PBE gives a free-standing 2D crystal of ordered MoSe$_{0.5}$S$_{1.5}$ (remark: doubtful) a directionally averaged hole effective mass (harmonic mean) of 0.604 mₑ.

rSCAN predicts that Cr3Si-type triniobium aluminide has a D(E) averaged from about 0.2 eV below to about 0.2 eV above E$_F$ of 1.363 states/eV per atom.

r²SCAN gives Y$_3$Au$_3$Sb$_4$ (I-43d, no. 220) (under biaxial strain of -2.4% in the (001) plane) a mean atomic volume of 23.6 Å³/atom. When unstrained Y3Au3Sb4 (I-43d) is measured, the volume is 23.66 Å³/atom (diffraction).

PBEsol predicts that GaAl$_2$N$_3$ (Immm, no. 71) ([100] axis strained uniaxially by -0.8%) has a mean atomic volume of 8.6 Å³/atom.